Simulation summary

According to HSE06, the (010) facet of barium gold vanadium selenide BaAu2VSe4 (I222, orthorhombic) (7.8 Å thick layer) has a computed band gap of 1.76 eV. At the MACE-MPA-0 (machine-learned potential) level, the scandium indium aluminum nitride ScIn2AlN4 (R3m, rhombohedral) shows a heat of formation of -0.59 eV per atom. At the HSE06 level, the (110) intermetallic Ag4CuIn surface (P4/mmm, tetragonal) (6.3 Å thick layer) shows a computed band gap of 0.00 eV. At the PBEsol level, V substituting for Cd (site 1 of 3) in MgCd5Te6 (R3) (1 in 10) shows a net spin magnetisation per cell of 2.944 Bohr magnetons and a maximum local spin moment of 2.491 Bohr magnetons. At the r2SCAN level, the (110) intermetallic Ir4CoAl5 surface (P4/mmm, tetragonal) (4.2 Å thick layer) shows a WF of 4.94 eV. According to PBEsol+DMFT, intermetallic IrRh8 (I4/mmm, tetragonal) has a maximum dynamically screened moment of a d shell in the paramagnetic state of 0.126 Bohr magnetons, a largest equal-time local magnetic moment of any d shell of 1.318 Bohr magnetons and a m*/m_band of 1.185. According to r2SCAN, a neutral missing Ge atom (v(Ge)) (site 3 of 3) in Ge5 Se6 (C2/m, monoclinic) (33-atom cell, Ge-rich growth conditions) (remark: doubtful: it includes the strain energy of another functional's geometry) has a ΔE_f of 0.16 eV. According to r2SCAN+D3(BJ), an I-for-S substitution (I(S)) in Hf1 S2 Sn1 Te2 (P-3m1, trigonal) (1 of 8 replaced) has a DOS near E_F (about ±0.4 eV) of 0.280 states/eV per atom. According to r2SCAN, the (110) intermetallic Zr3Co2Ga4 surface (C2/m, monoclinic) (14.9 Å thick layer) has a mean NN distance of 2.451 angstrom, a film thickness (nucleus to nucleus) of 13.54 angstrom and a smallest interatomic separation of 2.329 angstrom. At the PBEsol level, Te substituting for Bi in In3Bi3Se8 (R-3m) (1 in 6) shows a DOS near E_F (about ±0.4 eV) of 0.262 states/eV per atom. According to optB88-vdW, a neutral Y interstitial (Y(i)) in intermetallic CaYPd6 (P-6m2, hexagonal) (supercell size: 24 atoms, reference: pure elements) (remark: doubtful: it includes the strain energy of another functional's geometry) has a ΔE_f of 2.42 eV. According to MACE-MPA-0 (machine-learned potential), an O-for-N substitution (O(N)) (site 4 of 4) in tantalum niobium nitride Ta7NbN4 (P3m1, trigonal) (1 of 16 replaced) has a substitution energy of -0.68 eV. At the HSE06 level, Ni substituting for Hf (4-fold site) in Hf3Si2 (P4/mbm) (1 in 18) shows a DOS near E_F (about ±0.4 eV) of 0.480 states/eV per atom. According to LDA, the (010) Ga3 N1 P2 surface (Imm2, orthorhombic) (10.9 Å thick layer) has a computed band gap of 0.25 eV. According to r2SCAN, the (10-10) surface of Y6FeSn2 (P-62m) (13.9 Å film) (remark: doubtful: it includes the strain energy of another functional's geometry) has a specific surface energy of 1.16 J/m^2. At the r2SCAN+SOC level, the (110) intermetallic Ca5RhPd4 surface (P4/mmm, tetragonal) (5.0 Å thick layer) shows a WF of 2.73 eV. At the r2SCAN-L level, intermetallic Mn2CoFe3 (P-3m1, trigonal) (remark: doubtful: it includes the strain energy of another functional's geometry) shows a heat of formation of 0.08 eV per atom. According to r2SCAN, a Hf-for-Nb substitution (Hf(Nb)) in intermetallic NbMo (Pm-3m, cubic) (doped with 6.25% hafnium) has a DOS near E_F (about ±0.4 eV) of 0.717 states/eV per atom. According to DD-r2SCANH, Ir substituting for In in InVO4 (Cmcm) (1 in 6) has a computed width of the largest electronic gap close to E_F of 4.188 eV and a computed energy of the lowest unoccupied state relative to the highest occupied state of 4.188 eV. According to HSE06, the (010) facet of copper bismuth oxide CuBiO2 (C2/m, monoclinic) (9.0 Å thick layer) has an IP of 4.94 eV. At the LDA level, intermetallic Rh3Ni (Fmmm, orthorhombic) shows a computed band gap of 0.00 eV. According to r2SCAN, the tantalum cobalt boride Ta2Co6B (Fm-3m, cubic) has a DOS near E_F (about ±0.4 eV) of 0.474 states/eV per atom and a maximum local spin moment of 0.267 Bohr magnetons. At the HSE03 level, Al substituting for B in a sheet of BSe (1 in 32) shows an IP of 6.00 eV. At the MACE-MPA-0 (machine-learned potential) level, the titanium vanadium molybdenum carbide Ti2VMoC4 (R3m, rhombohedral) shows an elastic constant C44 of 227.7 GPa, a Poisson's ratio (Voigt–Reuss–Hill average) of 0.235, a longitudinal wave speed c_L in a polycrystal of 9.643 km/s, a S-wave velocity of the polycrystalline material of 5.674 km/s and a Debye temperature from elastic wave velocities of 870.9 K. At the PBEsol+DMFT level, Fe1 La2 Mg1 S1 Se5 (P1, triclinic) shows a maximum dynamically screened moment of a d shell in the paramagnetic state of 1.410 Bohr magnetons, a largest equal-time local magnetic moment of any d shell of 1.957 Bohr magnetons and a m*/m_band of 2.775. According to WC, a neutral P-on-Mg antisite (P(Mg)) in magnesium silver phosphide MgAgP (F-43m, cubic) (24-atom simulation cell) (remark: doubtful) has a net spin magnetisation per cell of 0.298 Bohr magnetons and a maximum local spin moment of 0.094 Bohr magnetons. According to LDA, a Se-for-Cu substitution (Se(Cu)) in 3R beta-CuCNS (R3m, rhombohedral) (1 of 16 replaced) (remark: doubtful) has a net spin magnetisation per cell of 0.004 Bohr magnetons and a maximum local spin moment of 0.000 Bohr magnetons. At the LDA level, a neutral Ga-on-Te antisite (Ga(Te)) in Ga2 In2 S3 Te1 (P3m1, trigonal) (32-atom simulation cell) (remark: doubtful: the moment doesn't fit the electron count, so bands are partly filled on this k-mesh) shows a net spin magnetisation per cell of 0.521 Bohr magnetons and a maximum local spin moment of 0.076 Bohr magnetons. Experimentally, LiAlSe2 (Pna21) has a band gap of 3.6 eV (powder, optical band gap). At the HSE06 level, the lithium aluminum selenide LiAlSe2 (Pna2_1, orthorhombic) shows a computed band gap of 4.17 eV. At the MGGAC level, a Ca-for-Sr substitution (Ca(Sr)) (site 1 of 2) in As1 P5 Sr8 (I-4, tetragonal) (doped with 12.5% calcium) shows a DOS near E_F (about ±0.4 eV) of 0.843 states/eV per atom. According to SevenNet-l3i5 (machine-learned potential), the strontium calcium nickel silicide SrCa5Ni3Si9 (Amm2, orthorhombic) has an enthalpy of mixing ΔH_mix from the P-62m end members Ca2NiSi3 and Sr2NiSi3 of 16.40 meV/atom. According to r2SCAN+D3(BJ)-ATM, the (100) intermetallic Ti4NbGa3 surface (I4/mcm, tetragonal) (10.1 Å thick layer) has a DOS near E_F (about ±0.2 eV) of 0.613 states/eV per atom, a spin polarization near E_F of 8.08 % and a maximum local spin moment of 1.106 Bohr magnetons.